Simulation summary

| crystal | space group | system | method | remark | ionization energy [eV] | measured |
|---|---|---|---|---|---|---|
| rhombohedral ScAgS2(11-20) slab | #160 | 3.7 Å slab | DFT (PBEsol) | - | 5.9 | - |
| hexagonal ordered Mg0.5Cd0.5Se(10-10) slab | #186 | 3.7 Å slab | RPBE | - | 5.7 | - |
| tetragonal ordered Mg0.5Zn0.5O(110) slab | #123 | 6.4 Å slab | HSE03 | - | 5.3 | - |
| rhombohedral ordered In0.5Al0.5Sb(11-20) slab | #160 | 4.5 Å slab | HSE06@PBE | - | 5.3 | - |
| w-BN(10-10) slab | #186 | 8.8 Å slab | WC | - | 6.4 | - |
| monoclinic In6Te2Se3S | #8 | nanosheet, 2L | PBE+D3(BJ) | - | 5.4 | - |
| SnSeS | - | (110) thin film, ~8 Å slab cut parallel to the {100} planes of the cubic parent structure | PBEsol+D3(BJ) | - | 5.8 | - |
| monoclinic ordered WS1.5Se0.5 | #8 | nanosheet, 2L | DFT (PBEsol) | doubtful | 5.4 | - |
| m-HfO2(010) slab | - | 10.4 Å slab | DFT (PBE) | - | 3.7 | - |
| GeSi3 | Cmcm | (110) surface, 19.0 Å film, hydrogen-capped | DFT (PBE) | - | 4.6 | - |
| hexagonal WS2 | #194 | nanosheet, 5L | PBE+D3(BJ) | - | 5.1 | WS2 (R3m): ionisation energy 5.74 eV (film, 1 layer) |
| Mg2SnO4 | Pbam | (100) surface, 7.8 Å film | DFT (PBE) | - | 6.5 | - |
| In2GaAs3 | - | (11-20) thin film, ~11 Å slab cut parallel to the {110} planes of the cubic parent structure | HSE06@PBE | - | 5.2 | - |
| 4H-Ge(0001) slab | - | 20.0 Å slab, dangling bonds saturated with H | HSEsol | - | 4.6 | - |
| wurtzite AlN(10-10) slab | #186 | 13.6 Å slab | MS2 | - | 5.7 | AlN (P63mc): ionisation energy 9.5 eV (air-exposed epitaxial film, unchanged after sputter and anneal, synchrotron ARUPS) |
| monoclinic ordered Ga0.5Al0.5N(010) slab | #8 | 7.9 Å slab | DFT (PBE) | - | 5.7 | - |
| rhombohedral KInS2(11-20) slab | #166 | 3.9 Å slab | DFT (PBEsol) | - | 5.2 | - |
| SrCaSTe | R3m | (11-20) surface, 4.4 Å film | PBE0@PBE | - | 5.7 | - |
| cotunnite-type BaI2(001) slab | - | 10.8 Å slab | HSE06@PBE | - | 7.3 | - |
| orthorhombic IrPdSi2(100) slab | #31 | 7.0 Å slab | DFT (PBE) | - | 4.7 | - |
| Si2GeSn | P3m1 | (11-20) surface, 6.1 Å film, hydrogen-capped | DFT (r2SCAN) | - | 5.2 | - |
| beta-cristobalite SiO2(110) slab | #122 | 10.6 Å slab | DFT (LDA) | - | 8.4 | SiO2 (amorphous): ionisation energy 9.4 eV |
| rhombohedral ordered ZnS0.5Te0.5(11-20) slab | #160 | 4.0 Å slab | DFT (PBEsol) | - | 5.7 | - |
| thortveitite-type Cd2As2O7(110) slab | - | 16.4 Å slab | PBEsol+D3(BJ) | - | 7.1 | - |